DFT results

LiCa3AlAs2S2 (P2/m, #10) by r2SCAN+rVV10 => volume 22 Å³/atom
PbB2O4 (R3c) by r2SCAN meta-GGA => volume 13 Å³/atom
Nb4O5 (I4/m, #87) by DFT (PBEsol) => volume 11 Å³/atom [observed: Nb4O5 (P42/nmc): volume = 11.83 Å³/atom (diffraction)]
tin dioxide (P321, #150) by r2SCAN meta-GGA => volume 12 Å³/atom [observed: SnO2 (P42/mnm): volume = 11.97 Å³/atom (diffraction)]